Computed values

Formula & Space group & Case & Functional & Remark & Result & experiment \\
\hline
PdPtS4 & - & nanosheet & PBE0@PBE & - & electron affinity 4.70 eV & - \\
Bi3Te2S & P-3m1 & - & PBE+D3 & - & calculated band gap 0.00 eV & - \\
CuCrV2O6 & C2 & - & PBE+U & - & formation energy -2.10 eV per atom & - \\
ZrF4 & Ccce & under an applied pressure of 6 GPa & PBE+D3(BJ) & doubtful & hole mass (harmonic mean over directions) 2.752 m_e & - \\
TlGaAs2 & P4/mmm & - & GGA-PBEsol & doubtful: the k-mesh, or the interpolation on it, may be too coarse & density of states within about 0.2 eV of the Fermi level 0.521 states/eV per atom; mean Fermi velocity 6.906 10⁵ m/s & - \\
VHfSe4 & C2/m & - & optB86b-vdW & - & density of states within about 0.2 eV of the Fermi level 0.509 states/eV per atom; spin polarisation near the Fermi level 69.19 %; largest spin moment on one atom 1.181 μB & - \\
NbTiN2 & R-3m & - & r²SCAN & - & density of states within about 0.2 eV of the Fermi level 0.414 states/eV per atom; mean Fermi velocity 7.289 10⁵ m/s; energy relative to the Pmm2 structure -113.6 meV/atom & - \\
ordered Zr0.5Ti0.5Ge2O6 & C2 & applied [001]–[010] shear of +1.2% & rigid-ion Morse (force field) & - & energy relative to the unstrained cell 0.369 meV/atom; shear stress 0.729 GPa & - \\
anatase HfO2 & I41/amd & - & GGA-PBEsol & doubtful: it includes the strain energy of another functional's geometry & formation energy -3.52 eV per atom & HfO2 (P21/c): formation enthalpy = -1145 kJ/mol, or -3.955 eV/atom (298 K, Barin thermochemical tables) \\
ZnMn & Pm-3m & - & GGA-PBEsol & doubtful & mean Fermi velocity 2.844 10⁵ m/s; shear modulus (Hill average) 52.69 GPa; Young's modulus (Hill average) 140.8 GPa; elastic constant C11 158.8 GPa; Poisson's ratio (Hill average) 0.336 & - \\
Mg3Pd3As4 & P-43m & - & AM05 & - & volume 20.9 Å³ per atom & - \\
L10 CuAu & - & - & GGA-PBE & doubtful & mean Fermi velocity 11.12 10⁵ m/s & - \\